When NaYSTe [R3m, rhombohedral] (lattice fixed to that of YInSTe) is calculated with HSE06 hybrid DFT (remark: without LO-TO splitting), the top zone-centre optical mode is 247 cm^-1. When Sn₃CoMn₂ [Cmmm, orthorhombic] is calculated with DFT (PBEsol), the net magnetic moment μ is 0.82 μB/atom. When Ba2Mg2P2O [I4/mmm] is calculated with DFT (PBEsol), the bulk modulus is 46 GPa. When Sb₂N₄SeS₃ [Cm, monoclinic] is calculated with HSE06+D3(BJ), the density of electronic states g(E) within roughly 0.4 eV on either side of the Fermi level is 0.281 states/eV per atom and the mixing energy relative to SbN₂Se₂ and SbN₂S₂ in the C2/m structure is 1.509 meV atom⁻¹. When GaHfSc₂C [P4/mmm, tetragonal] is calculated with DFT-LDA, the density of electronic states g(E) within roughly 0.2 eV on either side of the Fermi level is 0.374 states/eV per atom. When AgPd₃Hf₂ [P4mm, tetragonal] ([001] axis strained uniaxially by +0.5%) is calculated with DFT (PBEsol), the density of electronic states g(E) within roughly 0.2 eV on either side of the Fermi level is 0.373 states/eV per atom, the energy relative to the unstrained structure is 0.298 meV atom⁻¹ and the tension-positive uniaxial stress is 0.994 GPa. When Ti₆O [P3̄1m, trigonal] is calculated with GFN1-xTB (tight binding), the V/N is 15.8 Å³ per atom. As measured, it has a volume of 15.43 Å³/atom (diffraction). When SrPbFeBiO6 [F-43m] (on the lattice of SrPbFeNbO6) is calculated with SCAN, the net magnetic moment μ is 0.49 μB/atom.